Computed values

We ran GGA-PBEsol on TaVIr10 [C2/m] (remark: doubtful: it relaxed to a cell whose proportions differ from the given one's by over 8%) and found that its polycrystalline longitudinal elastic wave velocity vl is 5.595 km/s, its isotropic aggregate VS is 3.263 km/s and its ΘD (elastic) is 445.5 K.
When w-BN [P63mc] is calculated with r²SCAN (remark: without LO-TO splitting), the ω_max(Γ) is 1143 cm^-1. Experiment gives BN (hexagonal, P63/mmc) a highest zone-centre phonon of 1370 cm⁻¹ (Lorentz oscillator parameters from literature infrared data).
We ran GGA-PBEsol on Cd₅Zn [No. 187] and found that its lowest zone-centre optic mode frequency (negative when imaginary) is 26.89 cm^-1.
We ran PET-OMat-S (machine-learned potential) on CuAl2AsTe2 [I-4m2] and found that its bulk elastic modulus is 56 GPa.
When CsRbLi₂Hg₂Te₄ [No. 35] is calculated with rev-vdW-DF2, the alloy formation enthalpy from the Cmme parent compounds CsLiHgTe₂ and RbLiHgTe₂ is 1.826 meV/atom.
We ran HSE on MoRh₃Al₂ [No. 123] and found that its E_f is -0.95 eV/atom.
When LiNbO3-type ZnTiO₃ is calculated with r2SCANh, the calculated smallest valence-to-conduction band gap at the same k-point is 4.268 eV. In the lab, ZnTiO3 (R-3) shows a band gap of 3.1 eV.
We ran HSE06+BSE on La₂Bi₂O₄SeS [No. 6] and found that its n_BSE(589 nm) is 2.748.
When AlNbO4 [F-43m] is calculated with EV93, the electron effective mass m* is 0.70 m_e.
When Mg₂Hf₂Zr [No. 139] is calculated with GGA-PBEsol (remark: without LO-TO splitting), the ω_max(Γ) is 249 cm^-1.
We ran LDA on K₄Na₂AsSb [No. 187] and found that its electron effective mass m* is 0.12 m_e.
When ZnMg3S3Se [R3m] is calculated with HSE06+BSE, the n_BSE(589 nm) is 2.323.
When montroydite (HgO) [No. 62] is calculated with r2SCAN+D3(BJ) (remark: doubtful: two programs disagree under rev-vdW-DF2), the mean distance to the closest neighbouring atom is 2.057 Å, the b is 5.492 Å, the unit-cell parameter c is 3.535 Å and the shortest distance between mercury and a neighbouring atom is 2.057 Å. In experiments on it, a = 6.612, b = 5.52, c = 3.521 Å (on the paper's own axes).
We ran r²SCAN on Ba₅N₂S₂ [No. 12] and found that its E_f is -1.33 eV/atom.
We ran GGA-PBEsol on YLaAl₄ [No. 216] (on the lattice of YScAl4) (remark: without LO-TO splitting) and found that its ω_max(Γ) is 430 cm^-1.
When ScNiCoIn [No. 216] (on the lattice of ScIrCoIn) is calculated with GAM, the net spin moment is 0.27 μ_B/atom.